{"formula": "Rb7Fe2F11", "sg": "I4/mmm", "xc": "r²SCAN+U", "calculated least direct gap [eV]": 2.68}
{"formula": "chromium cobalt boride (Cr2CoB2)", "sg": "Immm", "xc": "r²SCAN", "bulk modulus [GPa]": 238}
{"formula": "half-Heusler ScNiSb", "sg": "F-43m", "xc": "HSE06 with spin-orbit coupling", "excess of the least direct gap over the band gap by HSE06 with spin-orbit coupling [eV]": 1.15, "narrowing of HSE06's band gap by spin-orbit coupling [eV]": 0.04}
{"formula": "cesium strontium antimonide (Cs4SrSb2)", "sg": "R-3m", "xc": "PBE", "density [g/cm³]": 3.12, "energy above competing phases [meV/atom]": 177, "cohesive energy [eV/atom]": 1.79, "states at Fermi level [per eV per atom]": 0.19}
{"formula": "KBaCeBiO6", "sg": "F-43m", "xc": "r²SCAN", "volume [Å³/atom]": 16.0}
{"formula": "NaCl-type YS", "xc": "r²SCAN", "volume [Å³/atom]": 21.1, "experiment": "volume 20.65 Å³/atom (diffraction)"}
{"formula": "potassium nickel sulfide (KNi2S3)", "sg": "R-3m", "case": "compare: mixture", "xc": "PBEsol", "band gap in PBEsol [eV]": 0.56}
{"formula": "aluminum chloride (AlCl3)", "sg": "C2/m", "xc": "r²SCAN+rVV10", "magnetic moment [μB/atom]": 0.00}